DFT results

ZnS [P42/mnm]; DFT-HSE06; calculated lowest direct bandgap 3.524 eV; vs experiment: ZnS (β, F-43m): band gap 3.6 eV (0 K)
CuBO₂ [No. 15]; rVV10; ΔEf -1.61 eV per atom
RbCaIrH₆ [No. 216]; DFT-r2SCAN; electron effective mass m* 0.67 m_e
Y2AgC [R-3m]; MACE-MPA-0 (machine-learned potential); lowest zone-center optical phonon frequency (negative if imaginary) 66.69 cm⁻¹
MnCuPtAu [No. 47], fixed MnIrPtAu cell; DFT-r2SCAN; total magnetic moment per atom 0.00 Bohr magnetons per atom
La₄PSbBi₂ [No. 10]; DFT-r2SCAN; average volume per atom 34.2 Å³ per atom
CuS [No. 186], ε_biax = +1.2% in the (0001) plane; PET-OMat-S (machine-learned potential) (remark: without LO-TO splitting); highest-frequency Γ mode without LO–TO splitting 308 cm⁻¹; vs experiment: CuS (hexagonal covellite, P63/mmc): highest zone-centre phonon 474.6 cm⁻¹ (powder, nanostructure, Raman spectroscopy)
BaCuP [No. 194]; DFT-HSE06 (remark: doubtful: it includes the strain energy of another functional's geometry); ΔEf -0.87 eV per atom
Y6Ge3Se2S [C2/m], -0.75% biaxial strain in the (001) plane; SevenNet-l3i5 (machine-learned potential); lowest zone-center optical phonon frequency (negative if imaginary) 69.38 cm⁻¹
ScHfTi₂Sb₂ [No. 107]; DFT-PBEsol; average volume per atom 19.9 Å³ per atom
RhCu₂Mg₃ [No. 123]; DFT-HSE06; ΔEf -0.30 eV per atom
Tl₃TeBr [No. 12]; r2SCAN+rVV10; reciprocal of the direction-averaged inverse hole effective mass 0.973 m_e
HfV₃Ga₂C₂ [No. 156]; DFT-PBEsol; second-order elastic constant C33 299.0 GPa; second-order elastic constant C44 133.5 GPa; Hill-averaged Poisson ratio 0.225; vL (polycrystal) 6.415 km/s; polycrystalline transverse sound velocity 3.823 km/s; θD from elastic constants 541.0 K
TiMo₂ [No. 227]; vdW-DF3-opt1; mean density of states in a window of roughly ±0.2 eV centred on EF 0.592 states/eV per atom
ordered Mg₀.₈Zn₀.₂O [No. 71], ε_biax = -3% in the (010) plane; DD-PBE0; calculated lowest direct bandgap 6.894 eV
Cd2Hg3Zn3Se8 [P3m1]; DFT-PBEsol; average volume per atom 26.2 Å³ per atom